We ran r²SCAN+rVV10 on tetragonal NbGeAs (P4/nmm) and found that its ΔEf is -0.54 eV/atom.
When tetragonal ThNI (P4/nmm) is calculated with HSE06, the computed minimum direct band gap is 3.87 eV, the mass per unit volume is 7.57 g/cm^3 and the energy above the convex hull of competing phases is -367 meV/atom.
We ran r²SCAN+rVV10 on rhombohedral Ba₃N₂H₄ (R3̄m) and found that its m*_DOS,e is 2.52 m_0, its electron effective mass in the lightest direction is 0.80 m_0, its heaviest principal electron mass is 1.13 m_0, its energy separation to the next conduction band at the CBM is 1.92 eV, its hole density-of-states effective mass is 6.79 m_0 and its minimum eigenvalue of the hole effective-mass tensor is 1.57 m_0.
When orthorhombic BiPrO₃ (Pnma) is calculated with HSE06 (remark: 4f levels left out), the computed electronic band gap is 2.26 eV.
When cubic perovskite SnCsBr₃ is calculated with Slack's formula on r²SCAN+rVV10's elastic constants, the lattice thermal conductivity estimated with the Slack equation at room temperature is 1.2 W/mK. In experiments on SnCsBr3 (Pm-3m), the thermal conductivity is 0.6 W/(m K) (295 K).
We ran r²SCAN on Tl2MgCl2 (R-3m) and found that its minimum plasma frequency over polarization directions is 0.20 eV, its flat-surface solar absorptance is 39 %, its plasmonic figure of merit −ε′/ε″ at 633 nm is 0.90, its optical reflectance for 633 nm light is 60 %, its reflectivity difference ΔR between polarisations at λ = 633 nm is 54 points and its middle principal plasma frequency normalised by the highest is 1.
When L10 CdPt is calculated with r²SCAN, the minimum over directions of the r2SCAN phonon-limited resistivity ρ at room temperature is 2.70 μΩ cm, the resistivity ratio of the least conductive to the most conductive direction at the r2SCAN level is 1.68, the electrical resistivity due to phonon scattering at 77 K, calculated with Ziman's formula and the r2SCAN functional is 0.78 μΩ cm, the phonon-limited (1/ρ)(dρ/dT) at room temperature from r2SCAN is 0.344 % per K, the τ_Drude (300 K, r2SCAN) is 25.1 fs and the ħω_p (r²SCAN) is 7.26 eV.
We ran HSE06 on tetragonal BaLi₂GeSe₄ (I4̄2m) and found that its volume per atom is 25.8 Å3/atom.
We ran r²SCAN on TiAu2 (I4/mmm) and found that its net spin moment is 0.00 μB per atom.
We ran HSE06 on kyawthuite (BiSbO₄) and found that its computed minimum direct band gap is 4.39 eV, its computed fundamental gap including spin–orbit effects is 4.07 eV, its mass per unit volume is 8.26 g/cm^3 and its energy above the convex hull of competing phases is -68 meV/atom.
When tetragonal VNbNa₂N₄ (P4mm) is calculated with r²SCAN, the volume per atom is 13.9 Å3/atom.
We ran r²SCAN with independent particles and HSE06's gap on trigonal Sr₇Ge₂Te₂S₇ (P3m1) and found that its photovoltaic efficiency limit for an absorber thickness of 50 nm is 20.6 %.
When monoclinic CaPO₃F (C2/m) is calculated with r²SCAN, the energy above the convex hull of competing phases is 33 meV/atom.
We ran r²SCAN on orthorhombic AgPdAcBa (Amm2) and found that its mass per unit volume is 7.57 g/cm^3, its energy above the convex hull of competing phases is 85 meV/atom, its cohesive energy per atom is 3.60 eV/atom and its DOS at the Fermi level is 0.69 per eV per atom.
When hexagonal Au₂Ba (P6/mmm) is calculated with r²SCAN+rVV10, the mass per unit volume is 10.66 g/cm^3, the energy above the convex hull of competing phases is -62 meV/atom, the cohesive energy per atom is 4.06 eV/atom and the DOS at the Fermi level is 0.29 per eV per atom.
We ran G0W0 with spin-orbit coupling on trigonal BiPbNaF₆ (P3) and found that its computed electronic band gap is 6.29 eV.
When Mg(SCN)2 (C2/m) is calculated with r²SCAN, the computed electronic band gap is 4.32 eV.
When orthorhombic GaLuSiO₅ (Pbam) is calculated with r²SCAN, averaged at 300 K, the average hole effective mass is 2.66 m_0.
We ran HSE06, of the electrons alone, at long wavelengths on tetragonal KClF₂ (P4/mmm) and found that its birefringence is 0.302 and its refraction index is 1.467.
When tetragonal MgLiN (P4/nmm) is calculated with rev-vdW-DF2, the mass per unit volume is 2.08 g/cm^3 and the energy above the convex hull of competing phases is 173 meV/atom. Experiment gives MgLiN (antifluorite type) a density of 2.41 g/cm³.
When BaPt2Cd4 (P42/mnm) is calculated with PBEsol, at 300 K with vibrations, the mean atomic volume at room temperature from the PBEsol functional with lattice vibrations is 22.25 Å3/atom. In experiments on it, the volume is 22.34 Å³/atom (293 K, diffraction).
When orthorhombic ScZnKTe₃ (Cmcm) is calculated with r²SCAN, of the electrons alone, the refraction index is 2.675 and the birefringence is 0.639.
We ran r²SCAN on tetragonal RhMg₂ (I4/mmm) and found that its ΔEf is -0.43 eV/atom.
When cubic BePtSi (F4̄3m) is calculated with r²SCAN, the ΔEf is -0.52 eV/atom.
When rhombohedral AuSiP (R3m) is calculated with HSE06 (remark: without LO-TO splitting), the highest Γ-point phonon frequency is 559 cm^-1.
We ran at 0 K, r²SCAN+rVV10 on orthorhombic Ti₂CaSrO₆ (Pmc2₁) and found that its largest clamped electro-optic coefficient is 64.09 pm/V, its maximum clamped electro-optic figure of merit n³r is 820.0 pm/V and its maximum clamped n³r/ε (ε along the applied field) is 7.28 pm/V.
When trigonal Si₄CH₃Cl (P3) is calculated with derived from a calculation of effective masses (r²SCAN on HSE06+D3's structure, without spin-orbit coupling), the mean intralayer effective mass of holes with the r²SCAN functional is 0.45 m_0.
When orthorhombic Sr₂Ba₃Ge₃ (Cmcm) is calculated with r²SCAN, the root-mean-square Fermi speed ⟨v_F²⟩^(1/2) is 2.01 10⁵ m/s.
When rhombohedral Zr₆MnI₁₂ (R3̄) is calculated with r²SCAN+rVV10, the mass per unit volume is 5.52 g/cm^3, the energy above the convex hull of competing phases is -20 meV/atom, the cohesive energy per atom is 4.00 eV/atom and the DOS at the Fermi level is 0.34 per eV per atom.
We ran r²SCAN on tetragonal CuThPO (P4/nmm) and found that its root-mean-square Fermi speed ⟨v_F²⟩^(1/2) is 3.03 10⁵ m/s and its intermediate-to-minimum plasma frequency ratio is 2.2.
When orthorhombic In₂GeAs₂ (Imm2) is calculated with r²SCAN, the mass per unit volume is 5.48 g/cm^3, the energy above the convex hull of competing phases is 50 meV/atom and the cohesive energy per atom is 3.15 eV/atom.
We ran r²SCAN on monoclinic TaAlO₄ (C2/m) and found that its mass per unit volume is 6.41 g/cm^3, its energy above the convex hull of competing phases is 7 meV/atom and its cohesive energy per atom is 7.02 eV/atom. Experimentally, TaAlO4 (alumotantite, Pbcn) has a density of 7.47 g/cm³.